First-principles data

## PbHg2S3 (Cc)
r²SCAN results
mean electron mass: 0.33 m_e

## wurtzite magnesium selenide (P6₃mc, hexagonal), -1% biaxial strain in the (0001) plane
PBEsol+D3(BJ) results
calculated smallest direct gap: 2.752 eV
experiment: unstrained MgSe (zinc blende, F-43m): band gap = 4.05 eV (300 K)

## Cu2IrZn (P4/mmm)
HSE06 results
lowest optical phonon at the zone centre (negative if imaginary): 140.3 cm⁻¹

## tetragonal GeIn₂MgN₄ (I4̄, tetragonal)
AM05 results
hole mass (harmonic mean over directions): 0.308 m_e

## Ni4GaGe3 (Im-3m)
PBEsol+DMFT results
largest lasting moment of a d shell in the paramagnet: 0.036 μB
largest instantaneous moment of a d shell: 0.957 μB
mass enhancement of the quasiparticles: 1.166

## IrRu3 (Pm-3m)
r²SCAN results
energy of formation: 0.0 eV/atom

## orthorhombic Al₅AsP₄ (Imm2, orthorhombic)
PET-OMAD-S (machine-learned potential) results
remark: without LO-TO splitting
top optical phonon: 439 cm-1

## trigonal Al₃PtZr₂ (P3m1, trigonal)
r2SCAN+SOC results
volume: 18 Å³/atom

## monoclinic Mo₃O₁₂W (Cm, monoclinic)
HSE06 results
volume: 14 Å³/atom

## SrMo2SiGeC (P4mm)
r²SCAN results
density of states within about 0.4 eV of the Fermi level: 0.429 states/eV per atom
highest zone-centre vibration of the computed cell: 700.5 cm⁻¹
energy of mixing from SrMo2Si2C and SrMo2Ge2C in the P4/mmm structure: -3.843 meV/atom

## IrPSe (Pmn21)
PET-OMat-S+D3(BJ) (machine-learned potential) results
remark: without LO-TO splitting
top optical phonon: 464 cm-1

## tetragonal Mg₅OTe₄ (I4̄m2, tetragonal)
r2SCAN+D3(BJ) results
volume: 27 Å³/atom

## AgHg2GaSe4 (I-42m)
r²SCAN results
volume: 27 Å³/atom

## rhombohedral NP₂W₃ (R32, rhombohedral)
HSE06 results
density of states within about 0.4 eV of the Fermi level: 0.403 states/eV per atom

## BaMgAg (P-6m2)
PET-OMAD-S (machine-learned potential) results
volume: 32 Å³/atom

## orthorhombic CoCuPd₈ (Cmmm, orthorhombic)
EAM (force field) results
volume: 14 Å³/atom

## orthorhombic BaPdSb₂ (Cmcm, orthorhombic)
optB88-vdW results
remark: doubtful: it includes the strain energy of another functional's geometry
energy of formation: -0.7 eV/atom

## orthorhombic Mn₂OSe (Fdd2, orthorhombic)
BEEF-vdW results
net moment: 0.0 μB/atom

## trigonal Cs₆OS₂ (P3̄m1, trigonal)
r2SCAN+D4 results
energy of formation: -1.2 eV/atom

## monoclinic AgBr₃Pb (Pm, monoclinic), +2.4% biaxial strain in the (001) plane, other dimensions held
sX-LDA results
calculated band gap: 3.3 eV

## CdI2-type silicon disulfide, -1% uniaxial strain along [11-20]
HSE06+D3 results
calculated band gap: 2.2 eV

## monoclinic GeSiTa (C2/c, monoclinic)
PBEsol results
volume: 15 Å³/atom

## 3R-tungsten diselenide, -0.5% biaxial strain in the (0001) plane
vdW-DF2 results
energy relative to the unstrained cell: 0.667 meV/atom
mean in-plane stress, positive in tension: -0.886 GPa

## rhombohedral AuBa (R3̄m, rhombohedral)
r²SCAN results
remark: doubtful
lowest optical phonon at the zone centre (negative if imaginary): 41.83 cm⁻¹

## monoclinic CoNi₃Pd₂Pt₂ (C2/m, monoclinic)
r²SCAN results
density of states within about 0.4 eV of the Fermi level: 0.952 states/eV per atom
spin polarisation near the Fermi level: -65.91 %
highest zone-centre vibration of the computed cell: 265.2 cm⁻¹
largest spin moment on one atom: 2.261 μB

## beta-diniobium nitride (P3̄1m, trigonal)
HSE06 results
energy of formation: -1.1 eV/atom
experiment: formation enthalpy = -255.6 kJ/mol, or -0.8832 eV/atom (298.15 K, combustion bomb calorimetry)

## orthorhombic FO₂Pd (C222₁, orthorhombic)
PBEsol+DMFT results
largest lasting moment of a d shell in the paramagnet: 0.710 μB
largest instantaneous moment of a d shell: 1.277 μB

## GaAlNP (P3m1)
SevenNet-l3i5 (machine-learned potential) results
lowest optical phonon at the zone centre (negative if imaginary): 63.84 cm⁻¹

## rhombohedral zinc hexafluorozirconate (R3̄, rhombohedral)
PBEsol results
lowest optical phonon at the zone centre (negative if imaginary): 15.56 cm⁻¹

## rhombohedral Al₃PtTi₂ (R3̄m, rhombohedral)
TM results
density of states within about 0.2 eV of the Fermi level: 0.891 states/eV per atom

## SrBa2Br5Cl (Cm)
r²SCAN results
mean distance from the Ba site to its 7 nearest neighbours: 3.295 Å

## Be3ZnS3Se (P3m1)
PBEsol results
calculated smallest direct gap: 3.342 eV